First-principles data

Within HSE06 hybrid DFT, Ag2InAlSe4 (I-4) is found to have a calculated E_g of 1.61 eV. Within HSE06 hybrid DFT, trirutile LiTaWO6 is found to have a calculated E_g of 4.45 eV. Sm3O4Br (Cmcm) was studied in GGA-PBE (remark: 4f levels left out), where its calculated E_g equals 3.97 eV. Within r2SCAN meta-GGA, Ni6Ge2Si (P-62m) (nonmagnetic calculation) is found to have a calculated E_g of 0.00 eV. Within DD-r2SCANH with spin-orbit coupling, CsAgTe (Pnma) is found to have a calculated E_g of 3.17 eV. Within GGA-PBE, NaAuO (I4/mmm) is found to have a calculated E_g of 1.35 eV. When RbYS2 (R-3m) is measured, the band gap is 4.04 eV (doped, band edge in photoluminescence excitation). Within HSE06 hybrid DFT, RbYS2 (R-3m) is found to have a calculated E_g of 3.26 eV. Ra2PdTeO6 (Fm-3m) was studied in r2SCAN meta-GGA, where its calculated E_g equals 0.13 eV. Within rev-vdW-DF2, potassium auride (Pm-3m) is found to have a calculated E_g of 0.00 eV. MgBe2H6 (C2) was studied in r2SCANh, where its calculated E_g equals 6.33 eV. Ti2BS (R-3m) was studied in r2SCAN meta-GGA, where its calculated E_g equals 0.00 eV. Experimentally, Cu3TaS4 (P-43m) has a band gap of 2.75 eV (sulvanite). Within DD-r2SCANH with spin-orbit coupling, sulvanite-type Cu3TaS4 (P-43m) is found to have a calculated E_g of 3.20 eV. KNaS (Fddd) was studied in HSEsol, where its calculated E_g equals 3.33 eV. NbSBr (P21/m) was studied in HSE06 hybrid DFT, where its calculated E_g equals 0.00 eV. TlScCr2O8 (P-3m1) was studied in r2SCAN meta-GGA, where its calculated E_g equals 2.67 eV. Within HSE06 hybrid DFT, Rb2NaInP2 (Ibam) is found to have a calculated E_g of 1.71 eV. Hf5Sn2Te3Se9 (Cm) was studied in HSE06 hybrid DFT, where its calculated E_g equals 0.96 eV. Pb2Mg(BO3)2 (R-3m) was studied in HSE06 hybrid DFT, where its calculated E_g equals 3.40 eV. CsRb3(CN2)2 (P-3m1) was studied in HSE06 hybrid DFT, where its calculated E_g equals 3.65 eV. Within r2SCAN meta-GGA, LiSc2AuSn2 (I-42d) is found to have a calculated E_g of 0.00 eV. Within GGA-PBE, TbMg7 (R-3m) (remark: 4f levels left out) is found to have a calculated E_g of 0.00 eV. Within HSE06 hybrid DFT, Rb2AgTaS4 (Fddd) is found to have a calculated E_g of 3.04 eV. barium calcium carbonate (R3) was studied in HSE06 hybrid DFT, where its calculated E_g equals 6.61 eV. ScBeSi (P63/mmc) was studied in GGA-PBE, where its calculated E_g equals 0.00 eV.